DFT results

crystal	symmetry	experimental value	method	average volume per atom [Å3/atom]
cubic ordered In0.75Ga0.25Se	Pm-3m, #221	-	MACE-MPA-0 (machine-learned potential)	25.2
Al3Ga2NP4	P1	-	GFN1-xTB (tight binding)	19.6
tetragonal Ge3WZr4	I4/mcm, #140	-	DFT-r2SCAN	18.4
orthorhombic As3Ga6In2PSb4	Fmm2, #42	-	DFT-PBEsol	26.6
monoclinic platinum diselenide	C2/m, #12	PtSe2 (P-3m1): volume 20.18 Å³/atom (diffraction)	r²SCAN+D3(BJ)	21.8
monoclinic vanadium monoboride	P21/m, #11	VB (Cmcm): volume 9.43 Å³/atom (diffraction)	PET-MAD-S 1.6 (machine-learned potential)	9.0
cubic Co8Mn4Ta3V	Pm-3m, #221	-	DFT-r2SCAN	12.8
tetragonal GeSc2Te4	I-4m2, #119	-	DFT-r2SCAN	29.2
tetragonal CaGeNb	I4/mmm, #139	-	DFT-PBEsol	21.3
monoclinic AgCuPt3Ti	Pm, #6	-	DFT-r2SCAN	14.9
monoclinic Li5O5Sb	C2/m, #12	volume 9.64 Å³/atom (diffraction)	N12	9.5
tetragonal Ba2O4PbPd	I4/mmm, #139	-	MACE-MPA-0 (machine-learned potential)	18.2